Within rev-vdW-DF2, Ti3MoS4Se4 (P3m1) (in the unit cell of MoSn3S4Se4) is found to have a mean distance to the nearest neighbour of 2.532 Å and a mean distance from the Ti site to its 6 nearest neighbours of 2.559 Å.

AlB6As7 (R3) was studied in r2SCAN meta-GGA, where its shear modulus (Hill average) equals 109.6 GPa, its Young's modulus (Hill average) equals 255.1 GPa, its elastic constant C11 equals 281.4 GPa, its elastic constant C12 equals 52.48 GPa and its elastic constant C13 equals 42.55 GPa.

Within r²SCAN+D3(BJ), PdNb2S6 (C2/m) (at 2 GPa) is found to have a longest distance from S to its first shell of neighbours of 2.596 Å and a change in volume of -4.296 %.

Within HSE06 hybrid DFT, KGaGeO4 (I-4) (I-4 order with 33% unlike pairs) is found to have a theoretical band gap of 3.9 eV.

C15H10Te2 (P-1) was studied in HSE06+D3, where its volume equals 12 Å³ per atom.

Within DFT (PBEsol), CmO2 (Fm-3m) (under biaxial strain of -1.5% in the (111) plane) is found to have a largest spin moment on one atom of 6.029 μB, an energy relative to the unstrained cell of 4.160 meV/atom and a mean in-plane stress, positive in tension of -3.543 GPa.

Within r2SCAN meta-GGA, AlZnAgPd (F-43m) (in the unit cell of PdAgZnIn) is found to have a bulk modulus of 74 GPa.

Within LDA (VWN), NbS (P-6m2) (-0.75% uniaxial strain along [1-100]) is found to have a theoretical band gap of 0.0 eV.

MoW2Se3STe2 (P1) (P1-ordered, unlike-pair fraction 46%) was studied in r²SCAN+D3(BJ), where its energy of formation equals -0.5 eV per atom.

Within Buckingham (force field), TiO2 (I4_1/amd) is found to have a volume of 25 Å³ per atom. When TiO2 (P42/mnm) is measured, the volume is 10.39 Å³/atom (300 K, diffraction).

GaSnHgF6 (P3) was studied in rev-vdW-DF2, where its density of states within about 0.2 eV of the Fermi level equals 0.355 states/eV per atom.

Within evGW0@r²SCAN, TlSr2BiO5 (Immm) is found to have a theoretical band gap of 3.5 eV.

C10H24P2O4 (C2/m) ([001] axis strained uniaxially by -1%) was studied in r²SCAN+D3(BJ), where its volume equals 9 Å³ per atom.

Within EAM (force field), Pt5W (P4/mmm) (at a pressure of 8 GPa) is found to have a volume of 15 Å³ per atom.

Within DFT (PBEsol), Hf4AuGeC2 (P-6m2) (-1.5% biaxial strain in the (0001) plane) is found to have a density of states within about 0.2 eV of the Fermi level of 0.463 states/eV per atom, an energy relative to the unstrained cell of 7.426 meV/atom and a mean in-plane stress, positive in tension of -4.995 GPa.

Cu5Ge (R32) ([11-20] axis strained uniaxially by -0.75%) was studied in vdW-DF3-opt2, where its density of states within about 0.2 eV of the Fermi level equals 0.274 states/eV per atom.

Within r²SCAN+rVV10, Al6CuNiPt2 (P3m1) is found to have a density of states within about 0.2 eV of the Fermi level of 0.187 states/eV per atom.

PbZr3C (Cmcm) was studied in HSE06 hybrid DFT (remark: doubtful: it includes the strain energy of another functional's geometry), where its energy of formation equals -0.7 eV per atom.

Sr2Ba2Se3Te (Pmmm) (under biaxial strain of -1% in the (001) plane) was studied in r2SCAN meta-GGA, where its theoretical smallest direct gap equals 2.166 eV.

Within DFT (PBEsol), ZrAg2Rb2Se4 (C222) is found to have a mean electron mass of 0.32 electron masses.

Within SevenNet-0 (machine-learned potential), β-MoSi2 (P6_222) ([0001] axis strained uniaxially by +1.5%) is found to have a volume of 14 Å³ per atom. When unstrained MoSi2 (I4/mmm) is measured, the volume is 13.42 Å³/atom (diffraction).

Cd6S2Se3Te (Cm) was studied in DFT-LDA, where its elastic Debye temperature equals 189.4 K.

Within HSE06 hybrid DFT, Al2PtPd2 (C2) is found to have a volume of 15 Å³ per atom.

Within HSE06 hybrid DFT, Mg4BeSe5 (I-4) is found to have a volume of 24 Å³ per atom.